{"compound": "tetragonal AuCuIn₈Ni₂", "space_group": "No. 89", "method": "vdW-DF2", "density of states within about 0.4 eV of the Fermi energy [states/eV per atom]": 0.530}
{"compound": "trigonal Cl₆Cs₂U", "space_group": "No. 164", "method": "r2SCAN", "heat of formation [eV/atom]": -2.29, "measured": "formation enthalpy = -476.7 kcal/mol, or -2.297 eV/atom (298 K, solution calorimetry)"}
{"compound": "Ba4Ni", "space_group": "Fdd2", "method": "GAM", "density of states within about 0.2 eV of the Fermi energy [states/eV per atom]": 0.943}
{"compound": "Pb3Cd3SSe5", "space_group": "P3m1", "method": "HSE06", "heat of formation [eV/atom]": -0.59}
{"compound": "Nb7Ge", "space_group": "I4/mmm", "system": "-3% uniaxial strain along [110]", "method": "SOGGA", "density of states within about 0.2 eV of the Fermi energy [states/eV per atom]": 1.147}
{"compound": "orthorhombic FeMoTi", "space_group": "No. 74", "method": "SevenNet-0 (machine-learned potential)", "bulk modulus B0 [GPa]": 177}
{"compound": "monoclinic Ni₄Sc₃Zn₂", "space_group": "No. 12", "method": "r²SCAN+rVV10", "density of states within about 0.2 eV of the Fermi energy [states/eV per atom]": 0.531}
{"compound": "orthorhombic RhTaTi₂", "space_group": "No. 40", "method": "r2SCAN", "mass density [g/cm^3]": 9.807, "mean nearest-neighbour distance [angstrom]": 2.592, "lattice parameter a [angstrom]": 5.042, "cell length b [angstrom]": 7.150, "c-axis lattice parameter [angstrom]": 7.132, "⟨d⟩ from the Rh site to its 12 NNs [angstrom]": 2.821}
{"compound": "orthorhombic Ba₂In₂O₅", "space_group": "No. 46", "system": "(001) in-plane biaxial strain of -1%", "method": "PBEsol", "total energy per atom referenced to zero strain [meV atom⁻¹]": 2.056, "avg. in-plane stress (+ = tension) [GPa]": -1.865}
{"compound": "Ag2Te", "space_group": "Cmcm", "method": "OFR2", "remark": "doubtful: the gap is so narrow that the bands may be inverted", "reciprocal of the direction-averaged inverse hole effective mass [m0]": 0.251, "measured": "Ag2Te (β, Fm-3m): hole mass = 1.5 m_e"}
{"compound": "hcp Cu", "method": "BEEF-vdW", "longitudinal wave speed cL in a polycrystal [km/s]": 4.611, "transverse acoustic velocity vT in polycrystalline form [km/s]": 2.324, "Debye temperature from elastic constants [K]": 336.0, "measured": "Cu (Fm-3m): longitudinal speed of sound = 4.76 km/s (polycrystal, 295 K), transverse speed of sound = 2325 m/s (293 K); Cu (phase not stated): Debye temperature = 344 K (1 to 5 K, calorimetric, low-temperature limit)"}
{"compound": "orthorhombic CrPt", "space_group": "No. 51", "method": "PBEsol", "remark": "not the ground state; doubtful", "V/N [Å³ per atom]": 13.0}
{"compound": "NaSrSb", "space_group": "P63/mmc", "method": "MACE-MPA-0 (machine-learned potential)", "V/N [Å³ per atom]": 31.4}
{"compound": "trigonal BGa₄In₃Sb₈", "space_group": "No. 156", "method": "r2SCAN", "V/N [Å³ per atom]": 29.9}
{"compound": "Cd2Zn5S4Se3", "space_group": "R3m", "method": "HSE06", "heat of formation [eV/atom]": -0.84}
{"compound": "SrCu2O2", "space_group": "I41/amd", "system": "+1% biaxial strain in the (110) plane", "method": "HSE06", "calculated minimum vertical band gap [eV]": 3.188, "measured": "unstrained SrCu2O2 (I41/amd): band gap = 3.3 eV (298 K)"}
{"compound": "bcc Ta", "system": "(111) in-plane biaxial strain of +0.5%", "method": "LAK", "V/N [Å³ per atom]": 19.1, "measured": "unstrained Ta (Im-3m): volume = 18.06 Å³/atom (diffraction)"}
{"compound": "trigonal Ir₂Pt₇", "space_group": "No. 162", "method": "PBEsol", "heat of formation [eV/atom]": 0.05}
{"compound": "LaCdSbS", "space_group": "R-3m", "method": "r2SCAN", "heat of formation [eV/atom]": -1.38}
{"compound": "tetragonal BaO₃Ti", "space_group": "No. 87", "method": "TPSS", "remark": "doubtful: it includes the strain energy of another functional's geometry", "heat of formation [eV/atom]": -3.01, "measured": "BaO3Ti (P4mm): formation enthalpy = -1659.8 kJ/mol (298 K)"}
{"compound": "Cu2GaAlO4", "space_group": "P-3m1", "system": "+1.6% biaxial strain in the (0001) plane, other dimensions held", "method": "PBEsol", "remark": "doubtful: two programs disagree under PBEsol", "reciprocal of the direction-averaged inverse hole effective mass [m0]": 3.731}
{"compound": "Cd4SeTeS2", "space_group": "Amm2", "method": "PBEsol", "calculated E_gap [eV]": 0.28}
{"compound": "BaSrCo2Rh4In8", "space_group": "P2/m", "method": "r2SCAN", "mass density [g/cm^3]": 8.046, "mean nearest-neighbour distance [angstrom]": 2.800, "lattice parameter a [angstrom]": 7.734, "cell length b [angstrom]": 4.464, "c-axis lattice parameter [angstrom]": 10.32, "interaxial angle β in the conventional cell [degrees]": 104.4}
{"compound": "Cs2TeCl4I2", "space_group": "I4/m", "method": "vdW-DF3-opt1", "V/N [Å³ per atom]": 34.7}
{"compound": "monoclinic In₄SSbTe₃", "space_group": "No. 8", "method": "r2SCAN", "density of states within about 0.2 eV of the Fermi energy [states/eV per atom]": 0.238}
{"compound": "monoclinic CdHg₆PbSe₈", "space_group": "No. 6", "method": "HSE06", "energy at which optical absorption first reaches 10 per micrometre [eV]": 2.061, "reflectance R at λ = 589 nm [%]": 29.82, "refractive index at 589 nm": 3.309, "k (589 nm)": 0.541, "refractive index at 193 nm": 2.155, "k (193 nm)": 1.284}
{"compound": "tetragonal Pt₂SSe", "space_group": "No. 123", "method": "TPSS", "density of states within about 0.2 eV of the Fermi energy [states/eV per atom]": 0.505, "Fermi-surface average of vF [10⁵ m/s]": 10.53}
{"compound": "orthorhombic Na₂PtS₂", "space_group": "No. 71", "method": "PET-OMAD-S+D3(BJ) (machine-learned potential)", "arithmetic mean of the Voigt and Reuss shear moduli [GPa]": 18.66, "VRH Young's modulus [GPa]": 49.84, "Voigt-Reuss-Hill Poisson ratio ν_VRH": 0.335, "longitudinal wave speed cL in a polycrystal [km/s]": 3.702, "transverse acoustic velocity vT in polycrystalline form [km/s]": 1.843, "Debye temperature from elastic constants [K]": 233.0}
{"compound": "orthorhombic C₄GeSi₅", "space_group": "No. 44", "system": "[100] axis strained uniaxially by -2%", "method": "PET-MAD-S 1.6 (machine-learned potential)", "total energy per atom referenced to zero strain [meV atom⁻¹]": 4.743, "uniaxial stress σ (positive in tension) [GPa]": -6.412}
{"compound": "orthorhombic Ba₃Ge₂Zn₂", "space_group": "No. 71", "method": "LDA", "V/N [Å³ per atom]": 28.1}
{"compound": "tetragonal Co₆SeSnTe", "space_group": "No. 107", "system": "FM spin arrangement", "method": "r2SCAN", "remark": "doubtful", "heat of formation [eV/atom]": 0.10}
{"compound": "RuO4", "space_group": "C2/c", "system": "-1% biaxial strain in the (100) plane", "method": "vdW-DF", "calculated minimum vertical band gap [eV]": 2.370}